MgLaNi4 (F-43m): calculated and measured properties

Lattice constant a
- expt.: 7.179 Å (MgCu4Sn type)
- calculated, r2SCAN: 7.073 Å

Band gap
- expt.: 0 eV (a metal, no gap)
- calculated, r2SCAN: 0.00 eV
- calculated, vdW-DF2: 0.00 eV
- calculated, HSE06: 0.00 eV
- calculated, r²SCAN+rVV10: 0.00 eV
- calculated, PBE: 0.00 eV
- calculated, LDA: 0.00 eV
- calculated, PBEsol+DMFT: 0.00 eV
- calculated, BEEF-vdW: 0.00 eV
- calculated, PBEsol: 0.00 eV